Simulation summary

crystal  space group  system  lab value  method  remark  result
Nb3Ta4  P6/mmm  using the Ta4V3 cell parameters  -  PET-MAD-S 1.6 (machine-learned potential)  -  bulk modulus 232 GPa
monoclinic CaGe2O5  -  +3.6% [100]/[010] shear strain  -  r²SCAN  -  theoretical band gap 3.3 eV
Si2SO3  P1  P1 order with 42% unlike pairs  -  GGA-PBEsol  -  energy relative to the C2 order with 54% unlike pairs 7.130 meV/atom
2H delafossite AgAlO2  -  (11-20) in-plane biaxial strain of +2.4%  -  MS0  -  onset of strong absorption (10 per μm) 3.034 eV; reflectance at 589 nm 20.12 %; refractive index at 589 nm 2.627; extinction coefficient at 589 nm 0.000; refractive index at 193 nm 0.845; extinction coefficient at 193 nm 0.845
O2Zr  Pca2_1  +1.5% [010]/[100] shear strain  unstrained O2Zr (P21/c): band gap 5.5 eV  BLYP  -  theoretical band gap 3.8 eV
InS3Sb  P3m1  -  -  rVV10  -  lowest optical phonon at the zone centre (negative if imaginary) 45.25 cm⁻¹
InK2O4Sc  P-6m2  (0001) in-plane biaxial strain of +1%  -  r²SCAN  doubtful  hole mass (harmonic mean over directions) 1.317 m_e
AgF6Ru  P-31c  at 20 GPa  -  HSE  doubtful  hole mass (harmonic mean over directions) 1.575 m_e
Mg4ZnSe2Te3  Cm  -  -  r²SCAN  -  hole mass (harmonic mean over directions) 0.613 m_e
Sn2Te  P6_3/mmc  -  -  r²SCAN  -  density 6.712 g/cm³; mean distance to the nearest neighbour 3.078 Å; lattice constant a 4.202 Å; lattice constant c 11.81 Å; mean distance from the Sn site to its 6 nearest neighbours 3.102 Å
BiNbO4  C2/c  -  -  SevenNet-l3i5 (machine-learned potential)  -  shear modulus (Hill average) 31.44 GPa; Young's modulus (Hill average) 85.46 GPa; Poisson's ratio (Hill average) 0.359; longitudinal speed of sound in a polycrystal 4.402 km/s; transverse speed of sound in a polycrystal 2.065 km/s; elastic Debye temperature 289.0 K
BTa2  I4/mcm  -  -  GGA-PBEsol  -  density of states within about 0.2 eV of the Fermi level 0.475 states/eV per atom